DFT results

At the AM05 level, a two-dimensional (2D) nanosheet of WZrSe4 shows an average DOS within approximately ±0.4 eV of the Fermi level of 0.524 states/eV per atom. At the CHGNet 0.3.0 (machine-learned potential) level, a (101)-oriented surface of CuAl2-type CrSb2 (film thickness 4.3 Å) shows a surface energy per unit area of 0.36 J m⁻². According to GGA-PBEsol, a (110)-oriented surface of tetragonal LiCaMg2 (#123) (film thickness 7.7 Å) has a workfunction of 2.33 eV. According to GGA-PBE, Cl substituting for Se (site 1 of 4) in a sheet of Sb3GaSe4Te2 (1 in 8) (remark: doubtful: the moment doesn't fit the electron count, so bands are partly filled on this k-mesh) has a total spin moment ms of the cell of 0.556 μ_B and a maximum spin magnetic moment on a single atom of 0.098 μ_B. At the PET-OMAD-S (machine-learned potential) level, tetragonal Ti2AuCu (#99) shows an elastic stiffness c44 of 96.18 GPa, a νH of 0.296, an aggregate compressional wave velocity VP of 4.848 km/s, an aggregate shear-wave velocity VS of 2.610 km/s and a Debye characteristic temperature from elastic data of 350.9 K. According to GGA-PBE, neutral antisite Pb on the Ti sublattice (5-fold site) in monoclinic Pb3ZrTi2O9 (#8) (30 atoms per supercell, pure elements as reference) (remark: doubtful: it includes the strain energy of another functional's geometry) has a formation energy of 8.77 eV. At the PW91 level, monoclinic RbAgHfTe3 (#11) (remark: doubtful: it includes the strain energy of another functional's geometry) shows an enthalpy of formation of -0.77 eV atom⁻¹. Measurements on Ta5As4 (I4/m) find a volume of 18.29 Å³/atom (diffraction). At the PET-OMAD-S (machine-learned potential) level, tetragonal Ta5As4 (#87) shows an average volume per atom of 18.1 A^3/atom.